First-principles data

Formula	Space group	System	Theory	Remark	Result	experimental value
orthorhombic TaTi	Cmmm	-2.4% uniaxial strain along [100]	DFT (PBE)	-	V/N 18 Å³/atom	-
hexagonal GaInCo$_4$	P-6m2	-	DFT-LDA	-	unit-cell edge length a 4.122 Å; unit-cell edge length c 4.883 Å; ρ$_{calc}$ 9.714 g/cm³; mean nearest-neighbour distance 2.360 Å	-
4H-ZnS	P63mc	started as P63mc (form 2)	rev-vdW-DF2	doubtful: it includes the strain energy of another functional's geometry	ΔE relative to P63mc (form 1) 0.69 meV/atom	-
orthorhombic Si$_2$CGe	Pmm2	-	optB88-vdW	-	V/N 16 Å³/atom	-
TiAl	P4/nmm	-	r2SCAN meta-GGA	-	near-Fermi-level density of states (DOS, window half-width ≈ 0.2 eV) 0.927 states/eV per atom; average band velocity magnitude at E$_F$ 2.973 10⁵ m/s	-
fcc Cd	-	-	DFT (PBEsol)	doubtful	average band velocity magnitude at E$_F$ 13.53 10⁵ m/s	-
monoclinic Al$_4$W	Cm	-1% biaxial strain in the (010) plane	DFT (PBE)	-	unit-cell edge length a 5.226 Å; lattice parameter b 17.92 Å; unit-cell edge length c 5.190 Å; ρ$_{calc}$ 6.073 g/cm³; mean nearest-neighbour distance 2.616 Å; shortest bond length from W to its first coordination sphere 2.541 Å	unstrained Al4W (Cm): density = 6.04 g/cm³ (X-ray)
TlIn2P3	P3m1	+3% uniaxial strain along [1-100]	SevenNet-l3i5 (machine-learned potential)	-	E$_{strained}$ − E$_{unstrained}$ 5.795 meV/atom; uniaxial stress (+ tensile, − compressive) 2.282 GPa	-
InGa2P3	P3m1	-3.6% biaxial strain in the (11-20) plane	DFT (PBE)	without LO-TO splitting	highest phonon wavenumber at q = 0 (without LO–TO splitting) 385 cm-1	-
tetragonal Ru$_2$SrGeO$_6$	P4/mmm	at 2 GPa	revPBE	-	spin polarization near E$_F$ -2.65 %	-
trigonal TaSi$_5$C$_6$	P3m1	-	r2SCAN+rVV10	-	near-Fermi-level density of states (DOS, window half-width ≈ 0.4 eV) 0.156 states/eV per atom	-
orthorhombic GaIn$_2$As$_3$	Imm2	on the lattice of In2GaSb3	DFT (PBEsol)	-	G$_{VRH}$ 22.77 GPa; Young's modulus E in the Hill approximation 47.25 GPa; Poisson's ratio (Voigt–Reuss–Hill average) 0.038; polycrystalline longitudinal sound velocity 3.259 km/s; v$_t$ (polycrystal) 2.259 km/s; elastic-constant Debye temperature T$_D$ 229.2 K	-
rhombohedral ZrCrCN	R3m	-	PET-OMat-S (machine-learned potential)	not the ground state	G$_{VRH}$ 134.2 GPa; Young's modulus E in the Hill approximation 337.3 GPa; single-crystal elastic constant C11 425.9 GPa; single-crystal elastic constant C12 150.2 GPa; single-crystal elastic constant C13 142.3 GPa; single-crystal elastic constant C33 367.9 GPa	-
wurtzite CdTe	P6$_3$mc	-	r2SCAN+SOC	-	V/N 35 Å³/atom	CdTe (F-43m): volume = 34.01 Å³/atom (diffraction)
hexagonal AlSc$_2$As$_3$	P-6m2	-	DFT (PBE)	doubtful: it includes the strain energy of another functional's geometry	E$_f$ -0.8 eV/atom	-
InSbSe$_2$Te	-	2D form, on the lattice of BiSbSe2Te	DFT (PBEsol)	doubtful	electron affinity 4.8 eV	-